Simulation summary

1. rhombohedral ReIrLi2O6 (space group R-3, No. 148): GGA-PBE cell parameter a 5.143 Å, unit-cell parameter c 13.34 Å, crystallographic density Dx 7.957 g/cm³, mean nearest-neighbour distance 1.933 Å, shortest interatomic distance d_min 1.918 Å
2. rhombohedral ZnGePAs (space group R3m, No. 160): GGA-PBE cell parameter a 3.992 Å, unit-cell parameter c 19.36 Å
3. GaP, substitutional silicon impurity at the gallium site (Si(Ga)), 1 in 16: GGA-PBE cell parameter a 5.497 Å, average bond length at the dopant site (4 nearest neighbors) 2.301 Å, volume change per atom -0.234 %
4. calcite-type InBO3, substitutional nitrogen impurity at the oxygen site (N(O)), 4.17% N: r²SCAN cell parameter a 4.862 Å, unit-cell parameter c 15.54 Å, avg. dopant–NN distance 1.453 Å, volume change per atom 0.572 %
5. rhombohedral ordered Sc0.75Al0.25N (space group R-3m, No. 166): GGA-PBEsol cell parameter a 3.096 Å, unit-cell parameter c 30.16 Å
6. monoclinic Os4Al13 (space group C2/m, No. 12), substitutional gallium impurity at the aluminum site (Ga(Al)) (site 7 of 7), 3.85% Ga: r²SCAN cell parameter a 17.57 Å, lattice constant b 4.210 Å, unit-cell parameter c 7.796 Å, average bond length at the dopant site (12 nearest neighbors) 2.745 Å, volume change per atom 0.046 %
7. Bi2Sb2S3Te3, P substituting for S (next to 3 Sb) in a sheet, 1 in 6: GGA-PBEsol cell parameter a 4.067 Å, lattice constant b 7.099 Å, out-of-plane distance between the outermost atoms 7.251 Å, average bond length at the dopant site (3 nearest neighbors) 2.633 Å, relative change in area per atom -1.086 %
8. monoclinic InSc4YN6 (space group Cm, No. 8), substitutional hafnium impurity at the scandium site (Hf(Sc)) (site 3 of 4), 1 in 8: r²SCAN cell parameter a 16.84 Å, lattice constant b 3.254 Å, unit-cell parameter c 5.632 Å, average bond length at the dopant site (6 nearest neighbors) 2.239 Å, volume change per atom -0.019 %
9. orthorhombic TiSi (space group Cmmm, No. 65), substitutional germanium impurity at the silicon site (Ge(Si)), 25% Ge: GGA-PBE cell parameter a 3.656 Å, lattice constant b 4.319 Å, unit-cell parameter c 3.805 Å, average bond length at the dopant site (12 nearest neighbors) 2.782 Å, volume change per atom 2.881 %
10. C16 NiZr2 (space group I4/mcm, No. 140), substitutional platinum impurity at the nickel site (Pt(Ni)), 25% Pt: GGA-PBE cell parameter a 6.564 Å, unit-cell parameter c 5.294 Å, average bond length at the dopant site (10 nearest neighbors) 2.796 Å, volume change per atom 2.825 %
11. cubic SrB6 (space group Pm-3m, No. 221), substitutional sodium impurity at the strontium site (Na(Sr)), 1 in 8: r²SCAN cell parameter a 4.186 Å, average bond length at the dopant site (24 nearest neighbors) 3.072 Å, volume change per atom -0.358 %
12. monoclinic ordered Mg0.5Cd0.5Cl2 (space group C2/m, No. 12): PBE+D3(BJ) cell parameter a 11.93 Å, lattice constant b 3.730 Å, unit-cell parameter c 6.510 Å, crystallographic density Dx 3.248 g/cm³, mean nearest-neighbour distance 2.542 Å, mean separation ⟨d⟩ between cadmium and its 6 closest neighbors 2.638 Å
13. orthorhombic SnAg2BaS4 (space group I222, No. 23), substitutional bismuth impurity at the tin site (Bi(Sn)), 1 in 4: r²SCAN cell parameter a 6.864 Å, lattice constant b 7.251 Å, unit-cell parameter c 8.193 Å, average bond length at the dopant site (4 nearest neighbors) 2.665 Å, volume change per atom 0.424 %
14. CoPt3Cu2 (space group P3m1): GGA-PBEsol cell parameter a 2.681 Å, unit-cell parameter c 12.84 Å
15. Ru₂Th (space group I4₁/amd), barium-on-thorium substitution, 25% Ba doping, +1% biaxial strain in the (001) plane: GGA-PBEsol cell parameter a 5.406 Å, unit-cell parameter c 7.541 Å, average bond length at the dopant site (16 nearest neighbors) 3.226 Å, volume change per atom 1.470 %
16. orthorhombic ordered Mg0.5Zn0.5O (space group Amm2, No. 38): GGA-PBE cell parameter a 4.296 Å, lattice constant b 4.297 Å, unit-cell parameter c 12.88 Å
17. tetragonal Al (space group I4/mmm, No. 139): GGA-PBE (remark: doubtful: the k-mesh, or the interpolation on it, may be too coarse) cell parameter a 2.834 Å, unit-cell parameter c 4.101 Å, mean nearest-neighbour distance 2.834 Å
18. rhombohedral GeCrTe3 (space group R-3, No. 148): r2SCAN+D3(BJ) cell parameter a 6.864 Å, unit-cell parameter c 20.68 Å, crystallographic density Dx 5.993 g/cm³, mean nearest-neighbour distance 2.583 Å, mean interlayer spacing ⟨d⟩ 6.892 Å; vs expt.: a = 6.817, c = 20.532 Å (polycrystal, X-ray diffraction), density = 6.091 g/cm³ (trigonal, 293 K, calculated from X-ray cell)
19. Si9C (space group R3m): GGA-PBEsol cell parameter a 3.698 Å, unit-cell parameter c 45.76 Å, crystallographic density Dx 2.434 g/cm³, mean nearest-neighbour distance 2.212 Å, shortest interatomic distance d_min 1.910 Å
20. rhombohedral HfSnGe2 (space group R3m, No. 160), substitutional indium impurity at the hafnium site (In(Hf)), 1 in 7: GGA-PBE cell parameter a 4.309 Å, unit-cell parameter c 22.00 Å, average bond length at the dopant site (4 nearest neighbors) 2.720 Å, volume change per atom -0.056 %
21. 2H-SiC: GGA-PBE cell parameter a 3.092 Å, unit-cell parameter c 5.074 Å, crystallographic density Dx 3.170 g/cm³, mean nearest-neighbour distance 1.893 Å, mean separation ⟨d⟩ between carbon and its 4 closest neighbors 1.897 Å; vs expt.: a = 3.082, c = 5.039 Å (α, hexagonal), density = 3.2 g/cm³ (2H wurtzite, single crystal, X-ray density, X-ray diffraction)
22. MgScGaSnN4 (space group Pm), Si substituting for N (next to 1 Ga, 2 Mg and 1 Sn), under +3.6% of biaxial strain in the (100) plane (on the ordered crystal's own axes), 1 in 16: GGA-PBEsol cell parameter a 5.352 Å, lattice constant b 3.491 Å, unit-cell parameter c 6.116 Å, average bond length at the dopant site (4 nearest neighbors) 2.450 Å, volume change per atom 4.360 %
23. PdSbTe (space group P213), Pt substituting for Pd, 1 in 8: GGA-PBE cell parameter a 6.637 Å, average bond length at the dopant site (6 nearest neighbors) 2.743 Å, volume change per atom -0.011 %
24. KNaLi2Se2 (space group P4mm), P substituting for Se (site 1 of 2), under +1% of biaxial strain in the (001) plane, 25% P: GGA-PBE cell parameter a 4.409 Å, unit-cell parameter c 7.107 Å, average bond length at the dopant site (4 nearest neighbors) 2.649 Å, volume change per atom -0.038 %
25. rhombohedral Mg3TeO6 (space group R-3, No. 148), substitutional nitrogen impurity at the oxygen site (N(O)) (site 1 of 2), 1 in 24: GGA-PBEsol cell parameter a 8.647 Å, unit-cell parameter c 10.36 Å, average bond length at the dopant site (4 nearest neighbors) 2.111 Å, volume change per atom 0.756 %
26. monoclinic ordered Si2.5Ge1.5C (space group C2, No. 5): GGA-PBE cell parameter a 11.39 Å, lattice constant b 5.158 Å, unit-cell parameter c 8.057 Å
27. triclinic BiSb3SeTe5 (space group P1, No. 1): PBE+D3(BJ) cell parameter a 4.261 Å, lattice constant b 4.261 Å, unit-cell parameter c 19.89 Å, crystallographic density Dx 6.909 g/cm³, mean nearest-neighbour distance 3.021 Å, mean separation ⟨d⟩ between selenium and its 6 closest neighbors 3.006 Å
28. monoclinic ordered NiGe0.25Si0.75 (space group Pm, No. 6): GGA-PBE cell parameter a 5.246 Å, lattice constant b 3.378 Å, unit-cell parameter c 5.688 Å, crystallographic density Dx 6.452 g/cm³, mean nearest-neighbour distance 2.303 Å, lattice angle β of the conventional cell 90.05 degrees
29. trigonal Te (space group P3221): PBE+D3(BJ) cell parameter a 4.321 Å, unit-cell parameter c 5.972 Å; vs expt.: a = 4.457, c = 5.927 Å (hexagonal)
30. tetragonal LaSi2TaO8 (space group I-4m2, No. 119), substitutional indium impurity at the silicon site (In(Si)) (site 2 of 2), 1 in 6: GGA-PBE cell parameter a 6.846 Å, unit-cell parameter c 6.634 Å, average bond length at the dopant site (4 nearest neighbors) 2.111 Å, volume change per atom 7.286 %
31. rhombohedral ordered InAl0.5Ga0.5O3 (space group R3, No. 146): GGA-PBE cell parameter a 5.265 Å, unit-cell parameter c 13.80 Å
32. Ge3Si3N8 (space group R3), C substituting for N (next to 3 Si), 1 in 16: GGA-PBEsol cell parameter a 9.465 Å, unit-cell parameter c 5.717 Å, average bond length at the dopant site (3 nearest neighbors) 1.865 Å, volume change per atom 1.159 %